Au1 Mn4 Ta1 [F-43m, cubic]; MACE-MPA-0 (machine-learned potential); bulk modulus 178 GPa
Cu1 V3 [Cmmm, orthorhombic]; HSE06; bulk modulus 180 GPa
ordered In0.875Al0.125P [Amm2, orthorhombic]; PBEsol; bulk modulus 69 GPa
Cu3TaS3Te [R3m]; MACE-MPA-0 (machine-learned potential); bulk modulus 32 GPa
triclinic Ag2Mo2O7; SevenNet-0 (machine-learned potential); bulk modulus 38 GPa
Al5 Co1 Ti2 [P4/mmm, tetragonal]; PET-OMat-S (machine-learned potential); bulk modulus 117 GPa
Y2ScAlN4 [Cmmm]; PET-OMAD-S (machine-learned potential); bulk modulus 173 GPa
ordered BaS0.25Se0.75 [Cmmm, orthorhombic]; r²SCAN; bulk modulus 40 GPa
Au1 Sb1 Sn1 [F-43m, cubic]; PBEsol; bulk modulus 80 GPa
ordered Hg0.5Cd0.5Te [P6_3mc, hexagonal]; Stillinger-Weber (force field); bulk modulus 42 GPa
Ba2UCuS6 [Fm-3m]; PBEsol; bulk modulus 69 GPa
La2Pd4P3 [I-4m2]; HSE06; bulk modulus 129 GPa
Cd1 Mg4 Pd3 [R-3m, rhombohedral], on the lattice of Mg4Pd3Zn; PBEsol; bulk modulus 107 GPa
As2O3 [P-421c]; PBEsol; bulk modulus 13 GPa; vs observed: As2O3 (amorphous): bulk modulus 10.9 GPa
fluorite TiO2; r²SCAN; bulk modulus 275 GPa; vs observed: TiO2 (tetragonal): bulk modulus 210.2 GPa (single crystal, 293 K, Reuss value from single-crystal elastic constants)
Al2 Cu1 [I4/mmm, tetragonal]; EAM (force field); bulk modulus 178 GPa; vs observed: Al2 Cu1 (I4/mcm): bulk modulus 113.4 GPa (4.2 K, ultrasonic pulse-echo)
Ba1 Ir1 La2 [R-3m, rhombohedral]; PET-OMat-S (machine-learned potential); bulk modulus 19 GPa
Ba1 Ga2 Ir1 [R-3m, rhombohedral]; SevenNet-0 (machine-learned potential); bulk modulus 62 GPa
C1 In2 Sn1 [P6_3/mmc, hexagonal]; HSE06; bulk modulus 75 GPa
As1 Au2 K1 O4 [I222, orthorhombic]; r²SCAN; bulk modulus 34 GPa
Ag2 Al5 Ta1 [I4/mmm, tetragonal]; HSE06; bulk modulus 99 GPa
CaRu2BPb2 [P4/mmm]; PET-OMAD-S (machine-learned potential); bulk modulus 97 GPa
Au3 La4 Pb1 [Pmm2, orthorhombic], on the lattice of La4Au3Ge; PBEsol; bulk modulus 85 GPa
Ga2 N5 Sc1 Y2 [Imm2, orthorhombic]; r²SCAN; bulk modulus 142 GPa